Computed values

r2SCAN+D3(BJ) predicts that AgCuHgSnS4 (I-4) (+0.5% biaxial strain in the (100) plane) has a V/N of 23 A^3/atom. r2SCAN+D3(BJ) gives sulfur trioxide (P2₁/c) (+2% biaxial strain parallel to (010)) a V/N of 13 A^3/atom. In the lab, unstrained SO3 (P21/c) shows a volume of 13.78 Å³/atom (diffraction). SCAN+rVV10 gives CaZrTiPt₂ (I-4m2) a V/N of 21 A^3/atom. MS0 predicts that WIr (Cmmm) has a V/N of 15 A^3/atom. Experiment gives WIr (Pmma) a volume of 14.78 Å³/atom (diffraction). GGA-PBEsol predicts that C15 LaNi₂ (Fd-3m) has a V/N of 16 A^3/atom. When it is measured, the volume is 15.86 Å³/atom (diffraction). r2SCAN meta-GGA predicts that arsenic pentasulfide (Fdd2) has a V/N of 30 A^3/atom. HSE06 hybrid DFT gives delta-TiCu a V/N of 14 A^3/atom. When it is measured, the volume is 14.08 Å³/atom (diffraction). GGA-PBEsol gives CdSiF₆ (Fm-3m) (pressurized to 16 GPa) a V/N of 13 A^3/atom. vdW-DF2 predicts that KAgH2F4 (I422) has a V/N of 13 A^3/atom. GGA-PBEsol predicts that CrWSb₄ (I422) has a V/N of 20 A^3/atom. HSE06 hybrid DFT predicts that ZnPt₂Si₂ (C2/m) has a V/N of 16 A^3/atom. r2SCAN meta-GGA predicts that PbSnSSe (P2/m) (+1.6% biaxial strain parallel to (010)) has a V/N of 28 A^3/atom. r2SCAN+rVV10 gives titanium disulfide (Pa-3) a V/N of 18 A^3/atom. In experiments on TiS2 (C2/m), the volume is 39.12 Å³/atom (diffraction). optPBE-vdW predicts that Ta₃NbN₄O₄ (P1) has a V/N of 11 A^3/atom. GGA-PBEsol predicts that Mg3ZnSi2O8 (Cm) (+2% uniaxial strain along [001]) has a V/N of 9 A^3/atom. GGA-PBEsol predicts that zinc-blende CdS (F-43m) (+1% biaxial strain in the (110) plane) has a V/N of 25 A^3/atom. Experiment gives unstrained CdS (F-43m) a volume of 24.81 Å³/atom (diffraction). GGA-PBEsol predicts that TaZrCN (R3m) has a V/N of 11 A^3/atom. GGA-PBEsol predicts that LuCuSSe (P3m1) has a V/N of 20 A^3/atom. PET-MAD-S 1.6 (machine-learned potential) predicts that silicon carbide (Imm2) has a V/N of 11 A^3/atom. When SiC (R3m) is measured, the volume is 10.33 Å³/atom (diffraction). PET-OMAD-S (machine-learned potential) gives Mg6Ga3Si2Ge (C2) (-0.8% biaxial strain in the (001) plane) a V/N of 19 A^3/atom. DFT-LDA predicts that GaB₂NSb₂ (P3m1) has a V/N of 16 A^3/atom. HSE06 hybrid DFT predicts that YZn₂Ga₂ (Fmmm) has a V/N of 18 A^3/atom. HSE06 hybrid DFT gives Ta2Ru2CN (Pm) a V/N of 12 A^3/atom. r2SCAN meta-GGA gives HfTi₂SiC₄ (P3m1) (+0.8% biaxial strain parallel to (0001)) a V/N of 13 A^3/atom. GGA-PBEsol gives TiTaAl2 (Cmmm) a V/N of 16 A^3/atom. r2SCAN meta-GGA predicts that HfTi₂WN₄ (Pmm2) has a V/N of 10 A^3/atom. HSE06+D3 gives ruthenium tetroxide (I-42m) (pressurized to 6 GPa) a V/N of 13 A^3/atom. GGA-PBEsol gives NiWF₆ (R-3) a V/N of 13 A^3/atom. SevenNet-0 (machine-learned potential) gives Mg₃Zn₂S₃Se₂ (R3m) (ε_[1-100] = -0.75%, uniaxial) a V/N of 23 A^3/atom. vdW-DF3-opt2 predicts that lead(II) oxide (P2₁3) has a V/N of 19 A^3/atom. Experiment gives PbO (P4/nmm) a volume of 19.84 Å³/atom (diffraction). GGA-PBEsol gives indium monotelluride (Immm) a V/N of 29 A^3/atom. Measurements on InTe (Fm-3m) find a volume of 29.22 Å³/atom (diffraction). HSE06 hybrid DFT predicts that WRu2Ir (Cmcm) has a V/N of 14 A^3/atom.